Calculated properties

| Compound | Space group | System | Functional | Magnetization M [μ_B/atom] | expt. |
|---|---|---|---|---|---|
| high-temperature tetragonal La₂NiO₄ | - | - | optB86b-vdW | 0.1 | - |
| CaMgV2P4 | P4/mmm | - | WC | 0.2 | - |
| spinel MnCr₂O₄ | - | - | HSE06 | 0.1 | saturation moment per atom = 0.171 μB (spinel) |
| magnetite (Fe3O4) | Fd-3m | +1.6% biaxial strain in the (001) plane | PBE | 0.6 | unstrained Fe3O4 (Fd-3m): saturation moment per atom = 0.586 μB (approximate) |
| VBrCl | Cm | - | HSE06 | 0.0 | - |
| Fe2NiSi | F-43m | at 10 GPa | PBEsol | 1.1 | Fe2NiSi (inverse Heusler, Hg2CuTi type, F-43m) at ambient pressure: saturation moment per atom = 1.025 μB (SQUID magnetometry) |
| antiperovskite Mn3GaC | Pm-3m | - | PBE | 0.9 | saturation moment per atom = 0.852 μB (cubic perovskite, ferromagnetic cubic phase) |
| Ca₃ZnMnO₆ | R3̄c | - | PBE+U | 0.0 | - |
| LaMn₂F₈ | I4̄2m | - | r2SCAN | 0.8 | - |
| Sr₂Cu₃O₄Br₂ | I4/mmm | +1% strain along the [001] axis, no transverse cell relaxation | PBEsol | 0.1 | - |
| CoRuCuAl | I4̄m2 | - | LDA | 0.3 | - |
| IrCo₇ | P6̄m2 | (0001) in-plane biaxial strain of +3%, no out-of-plane cell relaxation | PBEsol | 1.5 | - |
| BaMnP2O8 | P-3m1 | - | PBE+U | 0.0 | - |
| Fe₄Co₃Ni | Cmmm | - | PBE | 2.1 | - |
| NaEuHf2F11 | I4/m | - | PBE+U | 0.5 | - |
| Fe₃TlTe₃ | P6₃/m | - | HSE06 | 1.1 | - |